Calculated properties

Calculations on Ag2Al2SeS3 in C2 with HISS yield a volume of 22.0 Å3/atom.
With PET-OMat-S (machine-learned potential), we obtain for InCuCaBa in R3m, rhombohedral a formation energy per atom of -0.18 eV per atom.
With DFT-PBEsol, we obtain for InZr5 in Cmmm, orthorhombic a volume of 21.9 Å3/atom.
Calculations on Al2Fe2La2C in C2/m, monoclinic (-0.8% (001) biaxial strain) with SevenNet-l3i5 (machine-learned potential) yield a lowest q = 0 optical phonon frequency ν_opt (minus sign if imaginary) of 94.23 1/cm.
With GAM, we obtain for SnLaN in P4/nmm, tetragonal a volume of 26.2 Å3/atom.
With rVV10, we obtain for TiHg2Se2S2 in Fmm2, orthorhombic (remark: doubtful: it includes the strain energy of another functional's geometry) a formation energy per atom of -0.50 eV per atom.
Calculations on Zn2Ni3CoSc6 in I4mm, tetragonal (+1.6% (001) biaxial strain) with MACE-MPA-0 (machine-learned potential) yield a lowest q = 0 optical phonon frequency ν_opt (minus sign if imaginary) of 57.50 1/cm.
With DFT-r2SCAN, we obtain for In2AgNi2Pd in Cmmm, orthorhombic a lowest q = 0 optical phonon frequency ν_opt (minus sign if imaginary) of 34.25 1/cm.
With DFT-HSE06, we obtain for Al2W3Si4 in C2, monoclinic a calculated band gap Eg of 0.00 eV.
Calculations on Hg6Se5S in C2 with DFT (LDA) yield a calculated band gap Eg of 0.47 eV.
With PET-OMAD-S (machine-learned potential), we obtain for In3Au2CuPd3Hf3 in Imm2, orthorhombic a volume of 17.5 Å3/atom.
Calculations on manganese aluminium boride MAB phase (+2% (001) biaxial strain) with DFT (LDA) yield a calculated band gap Eg of 0.00 eV. As measured, unstrained Mn2AlB2 (Cmmm) has a band gap of 0 eV (metallic, no gap).